Computed values

When monoclinic Nb12O29 is calculated with HSE06, the theoretical electronic band gap is 0.00 eV. When monoclinic In8Sc7Se16V (C2/m) is calculated with HSEsol, the ΔEf is -1.27 eV/atom. When La2O(CN2)2 (C2/c) is calculated with HSE06, the theoretical electronic band gap is 4.53 eV. When orthorhombic Ge15Hf24Zn (Imm2) is calculated with r2SCAN, the shear modulus is 91 GPa and the modulus of elasticity is 225 GPa. Experiment gives BrNdS (P21/c) a volume of 27.81 Å³/atom (diffraction). When monoclinic BrNdS (P21/c) is calculated with r²SCAN+rVV10, the volume per atom is 28.1 Å3/atom. In the lab, HfF4 (C2/c) shows a density of 7.13 g/cm³ (monoclinic) and a cohesive energy of 5.97 eV per atom (heats of formation). We ran r2SCAN on HfF4 (C2/c) and found that its theoretical density is 7.02 g cm⁻³, its energy relative to competing phases is 6 meV per atom and its energy of cohesion is 6.05 eV/atom. When the (100) surface plane of monoclinic GeSe3Si (P21/c) is calculated with r²SCAN+rVV10, the IE (semilocal DFT) is 5.61 eV and the electron affinity χ from a semilocal functional is 3.78 eV. When Ag2GaAlSe4 (I-4) is calculated with HSEsol, the volume per atom is 24.1 Å3/atom.